Q: What does PET-MAD-S 1.6 (machine-learned potential) give for CaBaF2Cl2 (Imma)?
A: The highest zone-center phonon frequency of the computed cell is 339.3 cm-1.

Task: estimate the PBEsol result for indium-site lead (Pb_In) (site 3 of 4) in In4P3As (R3m) (sublattice concentration 1/16).
Answer: cell parameter a 4.216 Å, unit cell dimension c 41.27 Å, average distance from the impurity site to the 4 nearest atoms 2.685 Å and volume change per atom 1.501 %

Task: estimate the PBE result for Ti4Pb2CaSrO12 (I4/mmm) (remark: doubtful).
Answer: average electron effective mass 0.64 m_0

Task: estimate the PBE+D3 result for a sheet of Sn4S7Se (Cm) (2 layers) (remark: doubtful).
Answer: ionization potential 6.67 eV

Task: estimate the PBE+D3(BJ) result for a 2D slab of CdI2-type magnesium chloride (4 monolayers).
Answer: cleavage energy E_cl 0.21 J/m²

Task: estimate the AM05 result for a neutral native nickel interstitial (Ni_i) in Al5Cu2Ni2Pt (P3m1) (30-atom supercell).
Answer: average DOS within approximately ±0.4 eV of the Fermi level 0.329 states/eV per atom

Q: What does PBEsol give for the (001) facet of Ni2GeSi (P21/m) (11.3 Å thick)?
A: The surface formation energy is 1.66 J/m².

Q: What does PET-MAD-S 1.6 (machine-learned potential) give for Sn3GeTe4 (Pm-3m)?
A: The arithmetic mean of the Voigt and Reuss shear moduli is 21.70 GPa and the modulus of elasticity (Hill average) is 54.89 GPa.

Q: What does HSE06 give for MnSTe (Pca21)?
A: The largest atomic spin magnetic moment is 1.202 μB.

Q: What does MACE-MPA-0 (machine-learned potential) give for the (010) facet of In2Pd (I4/mmm) (5.5 Å thick)?
A: The surface formation energy is 0.60 J/m².

Task: estimate the PBEsol result for the (110) facet of Al2YN3 (Cmc21) (15.0 Å thick).
Answer: ionization potential 3.80 eV

Q: What does WC give for the (010) surface of IrCS4 (P21/c) (8.5 Å film)?
A: The calculated band gap is 0.00 eV.

Q: What does LDA give for the (110) facet of silver (7.1 Å thick)?
A: The mean nearest-neighbour distance is 2.763 Å, the slab thickness d between the centres of the outermost atoms is 5.512 Å and the shortest nearest-neighbor distance is 2.756 Å.

Experimentally, bulk GeS (Pnma) has a smallest direct gap of 1.6 eV (single crystal, room-temperature absorption).
Q: What does LDA give for a 2D slab of orthorhombic germanium monosulfide (2 monolayers)?
A: The calculated minimum direct band gap is 1.408 eV.

Task: estimate the r2SCAN result for the (100) facet of Ti2CaSrO6 (I-42m) (8.1 Å thick).
Answer: ionization potential 6.39 eV

Task: estimate the PBE+D3(BJ) result for the (11-20) facet of CdBeSSe (R3m) (5.8 Å thick).
Answer: conduction band minimum below the vacuum level 3.64 eV